Simulation summary

- OsFr2F6 in P-3m1: HSE06 computed smallest direct gap 2.33 eV
- Sr3Fe2O6 in R-3c: HSE06 computed smallest direct gap 2.54 eV
- germanium selenide in R-3m: HSE06 computed smallest direct gap 0.45 eV, computed band gap including spin-orbit coupling 0.18 eV, computed direct band gap with SOC 0.43 eV; vs measured: GeSe (Pnma): band gap = 1.2 eV (optical); GeSe (orthorhombic layered, Pnma): smallest direct gap = 1.21 eV (300 K, photoreflectance)
- TiSrBaS4 in P2_1/m: GW (G0W0 from r2SCAN) computed smallest direct gap 3.71 eV, quasi-particle pole strength at the valence band top 0.76, quasiparticle renormalization factor Z at the CBM 0.77, computed band gap including spin-orbit coupling 3.71 eV, computed direct band gap with SOC 3.71 eV
- C18H22N2O10 in P-1: HSE06 computed smallest direct gap 3.24 eV, computed band gap including spin-orbit coupling 3.19 eV
- K2Np(BO3)2 in R-3m: HSE06 computed smallest direct gap 3.73 eV
- NpPb2Cs3S6 in C2/m: HSE06 computed smallest direct gap 1.47 eV
- WPuO6 in R-3: HSE06 computed smallest direct gap 2.20 eV
- calcium metasilicate in P2_1/c: HSE06 computed smallest direct gap 6.75 eV, computed band gap including spin-orbit coupling 6.74 eV
- Re2VO9 in Cmc2_1: HSE06 computed smallest direct gap 3.27 eV, computed band gap including spin-orbit coupling 3.22 eV
- BeB2H6 in Ibam: HSE06 computed smallest direct gap 6.57 eV, computed band gap including spin-orbit coupling 6.51 eV
- Mo2VS4 in C2/m: HSE06 computed smallest direct gap 0.83 eV
- LuRbCs2F6 in Fm-3m: HSE06 computed smallest direct gap 8.13 eV, computed band gap including spin-orbit coupling 7.90 eV, computed direct band gap with SOC 7.92 eV
- Na2CoH2P2O6 in P2_12_12_1: HSE06 computed smallest direct gap 4.94 eV
- cubic antiperovskite lithium oxybromide: HSE06 computed smallest direct gap 5.88 eV, computed band gap including spin-orbit coupling 5.86 eV
- PtAc2O4 in Cmce: r²SCAN computed smallest direct gap 0.65 eV, computed band gap including spin-orbit coupling 0.56 eV
- LaSiBO5 in P31: HSE06 computed smallest direct gap 7.18 eV, computed band gap including spin-orbit coupling 7.13 eV
- RhPdCo2O6 in R3: HSE06 computed smallest direct gap 1.92 eV
- Cs2RbCd2F7 in I4/mmm: r²SCAN computed smallest direct gap 5.48 eV
- LiBa2Ge3 in Fddd: HSE06 computed smallest direct gap 0.28 eV, computed band gap including spin-orbit coupling 0.24 eV, computed direct band gap with SOC 0.26 eV
- ZnLi6O4 in P4_2/nmc: HSE06 computed smallest direct gap 5.50 eV, computed band gap including spin-orbit coupling 5.50 eV
- C4H16Cl2N8NiS4 in I4: r2SCAN+rVV10 computed smallest direct gap 2.05 eV
- Pd3Cs2Po4 in Fmmm: HSE06 computed smallest direct gap 0.67 eV, computed band gap including spin-orbit coupling 0.43 eV, computed direct band gap with SOC 0.55 eV
- NpAg2K3Cl9 in P-3m1: r2SCAN+U computed smallest direct gap 0.91 eV, computed band gap including spin-orbit coupling 0.84 eV
- BaAgLiF6 in P312: HSE06 computed smallest direct gap 3.01 eV
- Mn2CoO6 in C2/m: r2SCAN+U+rVV10 computed smallest direct gap 1.76 eV
- Rb2BiScTe4 in P2/m: HSE06 computed smallest direct gap 2.16 eV, computed band gap including spin-orbit coupling 1.37 eV, computed direct band gap with SOC 1.37 eV
- Mg3LaAs3 in P6_3/mmc: HSE06 computed smallest direct gap 1.85 eV, computed band gap including spin-orbit coupling 1.21 eV
- K2MgB4N4H20 in I41/a: HSE06 computed smallest direct gap 6.40 eV, computed band gap including spin-orbit coupling 6.32 eV
- ordered HfI1.5Br1.5 in P-62m: HSE06 computed smallest direct gap 0.80 eV, computed band gap including spin-orbit coupling 0.60 eV, computed direct band gap with SOC 0.77 eV
- CsHgPuSe3 in Cmcm: HSE06 computed smallest direct gap 1.81 eV
- CsRbTeF6 in P3: r²SCAN computed smallest direct gap 5.26 eV, computed band gap including spin-orbit coupling 5.08 eV